Computed values

monoclinic Cu₂ZnSiSSe₃ in Cm, No. 8, -0.8% equibiaxial strain in (001) by PET-OMat-S+D3(BJ) (machine-learned potential) → wavenumber of the lowest-lying optical phonon at the Brillouin zone centre (negative if imaginary) 58.57 1/cm
trigonal Zn₂Hg₄Se₅Te in P3m1, No. 156, +2% equibiaxial strain in (101̄0) by PET-MAD-S 1.6 (machine-learned potential) → total energy per atom referenced to zero strain 5.271 meV atom⁻¹, mean in-plane stress (negative in compression) 1.486 GPa
stannite-type Cu₂HgGeTe₄ by DFT (PBEsol) → ΔHf -0.08 eV per atom
orthorhombic AlBP₂ in Pmn2₁, No. 31 by M11 → calculated band gap 5.47 eV
trigonal GaAl₂PAs₂ in P3m1, No. 156, +2.4% equibiaxial strain in (0001) by PBEsol+D3 → total energy per atom referenced to zero strain 12.93 meV atom⁻¹, mean in-plane stress (negative in compression) 3.847 GPa
ZnGe4O9 in C2 by HSE06 hybrid DFT (remark: without LO-TO splitting) → highest-frequency Γ mode without LO–TO splitting 945 1/cm
tetragonal Ba₂TeO in P4/mmm, No. 123 by OFR2 → volume per atom 33.6 Å³ per atom; vs measured: Ba2TeO (P4/nmm): volume = 31.49 Å³/atom (200 K, diffraction)
B19 NbPt, [010]–[001] shear strain: +1.8% by PET-OMat-S (machine-learned potential) → wavenumber of the lowest-lying optical phonon at the Brillouin zone centre (negative if imaginary) 84.44 1/cm